We ran PET-MAD-S 1.6 (machine-learned potential) on Al2B2GaN5 [R3m] and found that its volume is 8.8 Å³/atom.
Experiment gives unstrained BN (F-43m) a volume of 5.91 Å³/atom (diffraction). When wurtzite BN (ε_[1-100] = +1.2%, uniaxial) is calculated with PBEsol, the volume is 5.9 Å³/atom.
When BaSbAsO6 [P312] is calculated with TPSS, the volume is 15.0 Å³/atom.
We ran r2SCAN on BiScSe3 [P2_1/m] and found that its volume is 28.3 Å³/atom.
We ran r2SCAN on LaNiGa3 [I4mm] and found that its volume is 18.7 Å³/atom.
In experiments on unstrained GdVO4 (I41/amd), the volume is 13.86 Å³/atom (293 K, diffraction). When GdVO4 [P4/nbm] (-2% uniaxial strain along [110]) is calculated with HSE06, the volume is 12.0 Å³/atom.
We ran PET-OMAD-S (machine-learned potential) on CTiZr [P3m1] and found that its volume is 14.9 Å³/atom.
We ran AM05 on AsCsLi2 [R-3m] and found that its volume is 27.4 Å³/atom.